First-principles data

| Compound | Symmetry | System | Functional | Remark | Result | experiment |
|---|---|---|---|---|---|---|
| CdO | Fm-3m | - | PET-OMAD-S (machine-learned potential) | without LO-TO splitting | maximum zone-center phonon frequency (no LO-TO splitting) 264 1/cm | highest zone-centre phonon = 262 cm⁻¹ (rocksalt, infrared measurements) |
| CaNi2Al | R-3m, rhombohedral | - | rSCAN | - | electronic DOS in a window of about ±0.2 eV centered on the Fermi energy 0.576 states/eV per atom; average electron speed at the Fermi level 4.788 10⁵ m/s | - |
| lutetium oxyselenide | P-3m1, trigonal | on the lattice of Y2O2Se | r2SCAN+rVV10 | - | calculated minimum direct band gap 2.328 eV | - |
| VMo2NbC4 | Cmmm, orthorhombic | - | r2SCAN | - | mean atomic volume 10.2 Å³ per atom | - |
| LiBeAs | P63/mmc | - | HSE06 | - | electronic DOS in a window of about ±0.2 eV centered on the Fermi energy 0.049 states/eV per atom | - |
| Rb2PbZnF6 | Fm-3m, cubic | - | vdW-DF | - | direction-averaged hole mass mh (harmonic mean) 0.989 m₀; elastic stiffness constant C11 90.41 GPa; elastic stiffness constant C12 31.31 GPa; elastic stiffness constant C44 0.06 GPa | - |
| BaSrSb2O4Cl2 | Amm2, orthorhombic | - | MACE-MPA-0 (machine-learned potential) | - | VRH shear modulus G 23.38 GPa; Hill Young's modulus EH 59.02 GPa; ω_max(Γ) of the simulation cell 579.9 1/cm; mixing enthalpy with respect to Cmcm SrSbO2Cl and Cmcm BaSbO2Cl 5.039 meV/atom; Poisson's ratio (Voigt–Reuss–Hill average) 0.262; polycrystalline longitudinal sound velocity 3.882 km s⁻¹ | - |
| Pt2Rh3Au4 | Fmm2, orthorhombic | - | LDA | - | net magnetization 0.18 Bohr magnetons per atom | - |
| SrLuZn2Si2 | P-3m1, trigonal | - | r2SCAN | - | phonon-limited in-plane resistivity ρab at room temperature 34.21 μΩ·cm; phonon resistivity ρph parallel to c at room temperature 270.6 μΩ·cm; λep 0.389; electron mean free path λ (300 K) 4.699 nm | - |
| Ca2Zn2SiGe | C2/m, monoclinic | - | optB88-vdW | doubtful: it includes the strain energy of another functional's geometry | mixing enthalpy with respect to P63/mmc CaZnSi and P63/mmc CaZnGe 0.013 meV/atom | - |
| Al2PAs | Pmc21, orthorhombic | - | r2SCAN | - | calculated E_gap 2.04 eV | - |
| PtAgCu3 | Cm, monoclinic | - | PET-OMat-S (machine-learned potential) | - | mean atomic volume 13.9 Å³ per atom | - |